InScSi2O7 [C2] by PBE (remark: without LO-TO splitting) → highest Γ-point phonon frequency 1100 cm⁻¹
Al4Te2SeS [P3m1] by r2SCAN+D4 → average volume per atom 27 A^3/atom
Mg-Al-Cd compound Mg10Al3Cd [Cm] by PBE → N(E) within ~0.4 eV of E_F 0.396 states/eV per atom
ordered NiGe0.25Si0.75 [Pm], biaxially strained by +2.4% in the (010) plane by PBE → N(E) within ~0.2 eV of E_F 0.327 states/eV per atom, average of the two in-plane principal stresses (tension taken as positive) 1.263 GPa
CoNiPAs [Pmm2], pressure: 4 GPa by r2SCAN → longest center-to-vertex distance in the Co coordination polyhedron 2.557 Å, volume strain ε_V -2.133 %
HgZn5Se6 (mercury zinc selenide) [Pm] by r2SCAN → average volume per atom 24 A^3/atom
disodium selenide [P63/mmc] by PBE+D4 → average volume per atom 23 A^3/atom; vs experimental value: Na2Se (Fm-3m): volume = 26.31 Å³/atom (diffraction)
lutetium orthotantalate [P-4m2], pressure: 6 GPa by PBEsol (remark: doubtful) → lattice parameter c 5.154 Å
ordered WS1.5Te0.5 [P3m1], uniaxial [1-100] strain of -3.6% by PBE+D3(BJ) → m_h* (harmonic average over directions) 0.871 m_0, strain-induced change in total energy 18.14 meV/atom, uniaxial stress (+ tensile, − compressive) -8.667 GPa
InGa3Al2P6 (indium gallium aluminum phosphide) [P3m1] by HSE06+D3(BJ) → calculated lowest direct bandgap 2.159 eV
barium manganese arsenide [I4/mmm], FM by AM05 → N(E) within ~0.4 eV of E_F 0.764 states/eV per atom, electron spin polarization in an energy window around E_F -19.39 %, maximum atom-resolved spin moment 2.070 Bohr magnetons; vs experimental value: BaMn2As2 (tetragonal ThCr2Si2-type, I4/mmm): ordered moment = 3.88 μB (for Mn, 10 K, neutron powder diffraction)
ordered Ge0.75Si0.25 [P63mc], biaxially strained by -0.8% in the (0001) plane by Tersoff (force field) → lowest Γ-point phonon frequency excluding acoustic modes (imaginary reported as negative) 74.75 cm⁻¹
Co-Al-Fe compound Co4Al3Fe [Im-3m] by PBE → net spin moment 0.6 μB per atom
AgCrZrS4 (silver chromium zirconium sulfide) [P2/m], with the lattice vectors of AgCrZrSe4 by PBE → net spin moment 0.4 μB per atom
rock-salt mercuric telluride [Fm-3m] by r2SCAN+D3(BJ) → bulk modulus 57 GPa; vs experimental value: HgTe (zincblende, F-43m): bulk modulus = 42.3 GPa
Ba4SbNbS8 [C2/m], -2.4% uniaxial strain along [010] by PBE (remark: doubtful) → N(E) within ~0.4 eV of E_F 0.199 states/eV per atom